Within LDA, YRh (Pm-3m) (on the lattice of ScRh) is found to have a calculated band gap of 0.0 eV.

TaCoRh (C2/m) was studied in PET-OMat-S (machine-learned potential) (remark: without LO-TO splitting), where its highest zone-center phonon equals 245 cm-1.

Ga2N (P63mc) was studied in LDA, where its volume equals 12 Å³/atom.

Sc4As3Te (Cmmm) was studied in r²SCAN+SOC, where its volume equals 22 Å³/atom.

Within HSE06, Pt2LuLa (Amm2) is found to have a lowest optical phonon at the zone centre (negative if imaginary) of 65.86 cm⁻¹.

Within PBEsol, Ga2InNAs2 (Imm2) is found to have a density of states within about 0.2 eV of the Fermi level of 0.092 states/eV per atom, a shear modulus (Hill average) of 40.10 GPa, a Young's modulus (Hill average) of 103.8 GPa, a Poisson's ratio (Hill average) of 0.294, a Vickers hardness (empirical estimate) of 6.055 GPa and a longitudinal speed of sound in a polycrystal of 4.861 km/s.

IrPd (P-6m2) was studied in PBEsol, where its density of states within about 0.2 eV of the Fermi level equals 1.673 states/eV per atom, its mean Fermi velocity equals 2.919 10⁵ m/s, its shear modulus (Hill average) equals 87.71 GPa, its Young's modulus (Hill average) equals 239.2 GPa, its elastic constant C11 equals 454.6 GPa and its elastic constant C12 equals 227.9 GPa.

Within rigid-ion Morse (force field), ZnMg6O7 (I4/mmm) ((110)-plane biaxial strain: +0.8%) is found to have a volume of 10 Å³/atom.

Within PET-OMAD-S (machine-learned potential), Zn5Se3Te2 (C2/m) is found to have a shear modulus (Hill average) of 32.71 GPa, a Young's modulus (Hill average) of 82.20 GPa, a Poisson's ratio (Hill average) of 0.256, a longitudinal speed of sound in a polycrystal of 3.850 km/s, a transverse speed of sound in a polycrystal of 2.203 km/s and an elastic Debye temperature of 267.7 K.

Pt2NiIn (P4/mmm) was studied in MS1, where its formation energy equals -0.3 eV/atom.

Zn3Cd3SeTe5 (P3m1) (at 1.5 GPa) was studied in B1WC, where its volume equals 29 Å³/atom.

InAg2BS4 (I-4) ((001)-plane biaxial strain: +1%) was studied in PBEsol, where its volume equals 20 Å³/atom.

Y2SiGe3 (C2221) was studied in BEEF-vdW, where its formation energy equals -0.5 eV/atom.

Within LDA, WHf2VC4 (Pmmm) is found to have a density of states within about 0.2 eV of the Fermi level of 0.429 states/eV per atom.

NiCu (Amm2) was studied in HSE06 (remark: doubtful), where its volume equals 12 Å³/atom.

Within N12, CoSi2N2S2 (C2/m) (at 2 GPa) is found to have a magnetic moment of 0.1 μB/atom.

Sn2SSeTe2 (P3m1) was studied in rMS-RPBEl (remark: doubtful: it includes the strain energy of another functional's geometry), where its formation energy equals -0.1 eV/atom.

Within r2SCAN, Pt3Au2La (Cmmm) is found to have a volume of 20 Å³/atom.

ZnCu4Hf (F-43m) was studied in MS-B86bl, where its calculated band gap equals 0.0 eV.

Within HSE06, CaAlNbIr2 (I-4m2) is found to have a density of states within about 0.2 eV of the Fermi level of 0.616 states/eV per atom.

Within r2SCAN, ZrHfO4 (Cmmm) (at 9 GPa) is found to have a lattice constant a of 6.741 Å, a lattice constant b of 6.754 Å, a lattice constant c of 3.208 Å, a density of 7.587 g/cm³, a mean distance to the nearest neighbour of 2.057 Å and a shortest distance from Hf to its first shell of neighbours of 2.044 Å.

Within PBEsol, K2CsBr3 (P-3m1) is found to have an electron effective mass of 0.37 m_e.

Ru4TaTi3 (P4/mmm) was studied in optB88-vdW, where its density of states within about 0.2 eV of the Fermi level equals 0.501 states/eV per atom.

YCsSeTe (R3m) was studied in GW (G₀W₀@HSE06), where its calculated band gap equals 2.9 eV.

Within PBEsol+DMFT, Ga2Co (P4/mmm) is found to have a largest lasting moment of a d shell in the paramagnet of 0.129 μB, a largest instantaneous moment of a d shell of 1.368 μB and a mass enhancement of the quasiparticles of 1.247.

Within HSE06, Cs2AgRhCl6 (Fm-3m) (on the lattice of Cs2KRhCl6) is found to have a calculated smallest direct gap of 2.304 eV.

Cd3Be2Se5 (R3m) was studied in r2SCAN, where its hole mass (harmonic mean over directions) equals 0.359 m_e.

Within rVV10, RaLi2GeSe4 (I-42m) is found to have a formation energy of -1.1 eV/atom.

Within LDA, BiIn2LaTe4 (P2/m) is found to have a volume of 33 Å³/atom.

Within optPBE-vdW, AlPt2MgCd (I-4m2) is found to have a lowest optical phonon at the zone centre (negative if imaginary) of 68.65 cm⁻¹.

Within PBEsol, wurtzite GaAs (P63mc) (+3% biaxial strain in the (11-20) plane) (remark: without LO-TO splitting) is found to have a highest zone-center phonon of 257 cm-1. Measurements on GaAs (P63mc) find a highest zone-centre phonon of 267 cm⁻¹ (nanostructure, Raman scattering at room temperature).

ZnCN2 (R-3m) was studied in mBEEF, where its electron effective mass equals 0.64 m_e.